Computed values

CaF2 [Fm-3m], +2% biaxial strain in the (111) plane, other dimensions held
functional: PBEsol
orientationally averaged effective hole mass (harmonic average): 1.973 m₀
ΔE vs. the undeformed cell: 4.942 meV/atom
average in-plane normal stress (+ tensile, − compressive): 3.549 GPa

cubic NaZnF3 [Pm-3m]
functional: r2SCAN
cell volume per atom: 12.7 Å3/atom
lab value: NaZnF3 (Pnma): volume 11.72 Å³/atom (293 K, diffraction)

AlB2N2P [I-4m2], -2.4% biaxial strain in the (001) plane
functional: PBEsol
effective mass of electrons: 0.32 m₀

tetragonal SnSiO4 [I-4]
functional: PBEsol
formation energy: -2.11 eV atom⁻¹

cubic HfAu2Al [Fm-3m]
functional: PBEsol
bulk elastic modulus: 160 GPa

AlB2-type TiB2 [P6/mmm]
functional: r2SCAN
cell volume per atom: 8.5 Å3/atom
lab value: volume 8.55 Å³/atom (diffraction)

rock-salt SrS, uniaxial strain ∥ [111]: +1.2%
functional: PBEsol
cell volume per atom: 26.8 Å3/atom
lab value: unstrained SrS (Fm-3m): volume 27.14 Å³/atom (diffraction)

tr3-CaSi2, uniaxial strain ∥ [1-100]: +2.4%
functional: PBEsol
electronic DOS in a window of about ±0.2 eV centered on the Fermi energy: 0.252 states/eV per atom
mean magnitude of the group velocity on the Fermi surface: 4.202 10⁵ m/s
intraband plasma frequency ω_p (isotropic average): 2.546 eV
direction-averaged resistivity scaling figure of merit (ρ_0λ): 37.57 10⁻¹⁶ Ω m²
ΔE vs. the undeformed cell: 4.306 meV/atom
uniaxial stress (tension positive): 2.692 GPa

tetragonal TiNi [P4/nmm]
functional: PBEsol
cell volume per atom: 13.2 Å3/atom
lab value: TiNi (P21/m): volume 13.68 Å³/atom (diffraction)

Li2ICl [P4/mmm]
functional: PBEsol
cell volume per atom: 21.7 Å3/atom

Ca2ZnN2 [I4/mmm], at 4 GPa
functional: PET-OMAD-S (machine-learned potential)
lowest optical phonon frequency at Γ (imaginary shown as negative): 156.2 cm-1
average κ_L at 300 K: 11.81 W/(m·K)
κ_lat ⊥ c at 300 K: 11.55 W/(m·K)
lattice thermal conductivity in the c direction at 300 K: 12.32 W/(m·K)
mean κ_lat of the monoisotopic crystal at T = 300 K: 12.38 W/(m·K)

cubic BN, +1% isotropic strain within the (001) plane
functional: PBEsol
effective mass of electrons: 0.38 m₀

cubic BaCl2
functional: GW (G₀W₀@PBE)
calculated energy gap: 7.88 eV

BaSr3N2Br2 [Pm]
functional: PBEsol
average nearest-neighbor distance around Sr (CN = 3): 2.634 Å
average nearest-neighbor distance around Ba (CN = 3): 2.703 Å

rock-salt CaO [Fm-3m], -0.8% uniaxial strain along [111]
functional: LDA
calculated energy gap: 3.44 eV
lab value: unstrained CaO (Fm-3m): band gap 6.9 eV (direct, optical)

CuPt-ordered InAlP2 [R3m]
functional: r2SCAN
cell volume per atom: 23.0 Å3/atom

TiP-type ZrAs, +2.4% isotropic strain within the (0001) plane
functional: PBEsol
unit-cell parameter a: 3.872 Å
c: 12.55 Å
mass density: 6.771 g cm⁻³
average nearest-neighbor distance ⟨d_NN⟩: 2.700 Å
smallest first-neighbour distance of zirconium: 2.667 Å
distance from Zr to its farthest first-shell neighbor: 2.799 Å
lab value: unstrained ZrAs (hexagonal, P63/mmc): a = 3.8, c = 12.87 Å

trigonal HfSiC2 [P3m1], +1.6% isotropic strain within the (0001) plane
functional: optB88-vdW
cell volume per atom: 13.4 Å3/atom

bcc Rb, under 3 GPa
functional: AM05
cell volume per atom: 56.8 Å3/atom
lab value: Rb (Im-3m) at ambient pressure: volume 88.37 Å³/atom (77 K, diffraction)

cooperite (PtS), under 7.5 GPa
functional: PBE
calculated minimum direct band gap: 0.495 eV
lab value: PtS (P42/mmc) at ambient pressure: optical gap 1.4 eV (at an unstated temperature, by diffuse reflectance)

trigonal Pb2CdS2Se [P-3m1]
functional: PET-OMAD-S (machine-learned potential)
elastic modulus C44: 32.47 GPa
polycrystalline Poisson's ratio ν (Hill average): 0.329
polycrystalline longitudinal sound velocity: 3.435 km/s
speed of sound (shear waves, polycrystal): 1.733 km/s
θ_D from elastic constants: 199.6 K

chalcopyrite AgInS2 [I-42d]
functional: PBE0@PBE
calculated energy gap: 2.08 eV
lab value: band gap 1.87 eV (300 K)

rhombohedral Sb [R-3m], uniaxial strain ∥ [1-100]: +1%
functional: PBEsol
direction-averaged resistivity scaling figure of merit (ρ_0λ): 68.82 10⁻¹⁶ Ω m²
ΔE vs. the undeformed cell: 0.539 meV/atom
uniaxial stress (tension positive): 0.570 GPa

trigonal TaHfC2 [P-3m1]
functional: PBEsol
direction-averaged resistivity scaling figure of merit (ρ_0λ): 12.65 10⁻¹⁶ Ω m²
resistivity–mean free path product in the basal plane: 12.30 10⁻¹⁶ Ω m²
ρ × λ parallel to the c axis: 13.41 10⁻¹⁶ Ω m²
polycrystalline Poisson's ratio ν (Hill average): 0.237
polycrystalline longitudinal sound velocity: 6.144 km/s
speed of sound (shear waves, polycrystal): 3.608 km/s